Crystal	Space group	System	observed	Theory	Remark	Result
monoclinic gallium(III) sulfide	Cc, No. 9	(010) slab, 9.8 Å thick film	-	PBE	-	mean distance to the nearest neighbour 2.266 Å; distance between the film's outermost nuclei 9.565 Å; shortest distance between two atoms 2.196 Å
AlB3N4	-	2D slab	-	LDA	-	highest zone-centre vibration of the computed cell 1288 cm⁻¹
Hf2SSe2Te	Pm, No. 6	-	-	PBE+D3(BJ)	-	formation energy -1.3 eV/atom
Pb4AuRh	I422, No. 97	-	-	PET-OMat-S (machine-learned potential)	-	bulk modulus 61 GPa
PtKCsCl3Br3	R3m, No. 160	(11-20) slab, 15.0 Å thick film	-	PBE	-	electron affinity 5.0 eV
Ga3P2As	Imm2	(010) surface, 11.8 Å film	-	RPBE	-	ionization potential 5.1 eV
In3AlN4	P63mc, No. 186	-	-	PBEsol	-	volume 14 Å³/atom
BiSb3Te6	Cm, No. 8	(010) slab, 6.4 Å thick film	bulk BiSb3Te6 (alloy, R-3m): band gap = 0.17 eV (FTIR absorption edge)	PBEsol	doubtful	calculated band gap 0.0 eV
IrLaP	I41md, No. 109	(110) slab, 5.8 Å thick film	-	PBEsol	-	density of states within about 0.2 eV of the Fermi level 0.484 states/eV per atom
KCsGeF6	P3m1, No. 156	-	-	PBEsol	-	electron effective mass 0.63 m_e
Si3C2Sn	P1, No. 1	-	-	PBEsol	-	density of states within about 0.4 eV of the Fermi level 0.122 states/eV per atom; shear modulus (Hill average) 75.46 GPa; Young's modulus (Hill average) 189.1 GPa
TiHfC2	P4/mmm, No. 123	Mn dopant on a Ti site (Mn_Ti), 25% Mn doping	-	PBEsol	-	spin polarisation near the Fermi level -1.60 %; net spin moment of the cell 2.563 μB; largest spin moment on one atom 2.374 μB
vanadium pentoxide	-	film with its surfaces parallel to the (010) planes, slab thickness of about 12 Å	-	HSE06	-	calculated band gap 2.6 eV
Zn2SSe	Cm, No. 8	-	-	PBE	-	volume 22 Å³/atom
Ag4Br3Cl	Pm-3m	-	-	GFN1-xTB (tight binding)	-	elastic Debye temperature 147.2 K
SnSiO4	Pmn21, No. 31	-	-	WC	-	calculated band gap 2.0 eV